Calculated properties

ordered Ta$_{0.5}$Nb$_{1.5}$Au in No. 38 was studied in hybrid DFT (HSE06), where its bulk modulus B$_{0}$ equals 187 GPa.

Experiment gives Mn1 O2 (rutile, P42/mnm) an ordered moment of 2.34 μB (for Mn, neutron scattering). Within hybrid DFT (HSE06), Mn1 O2 in No. 58 is found to have a maximum atom-resolved spin moment of 2.654 μ_B.

L12 Pd$_{3}$Ag (-2.25% (001) biaxial strain) was studied in EAM (force field), where its lowest zone-centre optic mode frequency (negative when imaginary) equals 118.2 cm⁻¹.

Within TM, β-Si$_{3}$N$_{4}$ (+1.5% (0001) biaxial strain) is found to have a strain energy E$_{s}$ of 7.882 meV per atom and a mean in-plane stress σ$_{∥}$ (positive = tensile) of 8.235 GPa.

When Al1 B2 (P6/mmm) is measured, the formation enthalpy is -0.231 eV/atom (298 K). Within PET-MAD-S 1.6 (machine-learned potential), Al1 B2 in No. 191 is found to have a ΔH$_{f}$ of -0.04 eV per atom.

In the lab, Te1 Zn1 (F-43m) shows a band gap of 2.26 eV (298 K). Te1 Zn1 in No. 216 was studied in hybrid DFT (HSE06), where its calculated band gap equals 2.24 eV.

Au1 In2 Pd1 in No. 71 was studied in DFT (LDA), where its average DOS within approximately ±0.4 eV of the Fermi level equals 0.263 states/eV per atom.

In the lab, CsF (Fm-3m) shows a refractive index of 1.478 (291 K). rock-salt CsF was studied in G0W0+BSE, where its n at 589 nm including e–h interaction equals 1.590.

Within PET-OMAD-S (machine-learned potential), Na3As-type Na$_{3}$P is found to have a VRH shear modulus G of 14.62 GPa, a Hill-averaged Young's modulus of 36.58 GPa, an elastic constant C$_{11}$ of 48.01 GPa, an elastic constant C$_{12}$ of 20.39 GPa, an elastic constant C$_{13}$ of 6.09 GPa and an elastic constant C$_{33}$ of 59.72 GPa.

In1 P1 S3 Se1 in No. 1 (ε_[001] = -1.5%, uniaxial) was studied in DFT (r2SCAN) (remark: without LO-TO splitting), where its highest Γ-point phonon frequency equals 545 cm⁻¹.

Within HISS, Au5 Cr1 in No. 12 (remark: not the ground state) is found to have an average DOS within approximately ±0.4 eV of the Fermi level of 0.235 states/eV per atom, a near-E$_{F}$ spin polarization of 14.39 % and a maximum atom-resolved spin moment of 4.284 μ_B.

Co2 Mo1 Ti3 in No. 42 was studied in DFT-PBEsol, where its bulk modulus B$_{0}$ equals 187 GPa.

Within r²SCAN+rVV10, Mg3Sn2ZnO6 in Pm is found to have a ΔH$_{f}$ of -2.11 eV per atom.

Measurements on GeO2 (P42/mnm) find a = 4.395, c = 2.86 Å (X-ray diffraction) and a density of 6.28 g/cm³ (tetragonal, single crystal). Within DFT (r2SCAN), argutite (GeO$_{2}$) is found to have an a-axis length of 4.411 Å, a c lattice constant of 2.870 Å, a ρ$_{calc}$ of 6.223 g cm⁻³, a mean nearest-neighbour distance of 1.877 Å, a minimum first-shell distance around O of 1.877 Å and a longest O–neighbour distance in the first coordination sphere of 1.909 Å.

Ga2 In1 P3 in No. 119 (-3% (001) biaxial strain) was studied in hybrid DFT (HSE06), where its calculated band gap equals 1.99 eV.

Mo1 Rh2 in No. 63 was studied in DFT-PBEsol, where its lowest zone-centre optic mode frequency (negative when imaginary) equals 163.2 cm⁻¹, its λ equals 0.459 and its mean free path l$_{e}$ of conduction electrons at 300 K equals 4.838 nm.

Within hybrid DFT (HSE06), C1 N3 Ta3 V1 in No. 156 is found to have a ΔH$_{f}$ of -1.01 eV per atom.

Al2 N4 Sn1 Zn1 in No. 121 was studied in hybrid DFT (HSE06), where its ΔH$_{f}$ equals -0.71 eV per atom.

ordered Ti$_{0.5}$Hf$_{0.5}$S$_{0.5}$Se$_{1.5}$ in No. 156 (at p = 1.5 GPa) was studied in r²SCAN+rVV10, where its lowest zone-centre optic mode frequency (negative when imaginary) equals 31.13 cm⁻¹.

Within PBEsol+DMFT, NiC2N2Se2 in C2/m is found to have a maximum PM-phase persistent d-shell moment of 1.749 μ_B and a largest instantaneous d-shell magnetic moment of 1.835 μ_B.

Nb4TaMo in P-3m1 was studied in DFT (r2SCAN), where its mean atomic volume equals 17.5 Å3/atom.

Mo2 Ta1 W1 in No. 12 was studied in DFT-PBEsol, where its mean atomic volume equals 15.9 Å3/atom.

Within hybrid DFT (HSE06), Sc3 Se2 Te2 in No. 12 is found to have a ΔH$_{f}$ of -1.67 eV per atom.

Within SCAN+rVV10, ordered Mg$_{0.25}$Zn$_{0.75}$S$_{0.5}$Te$_{0.5}$ in No. 38 is found to have a mean atomic volume of 24.3 Å3/atom.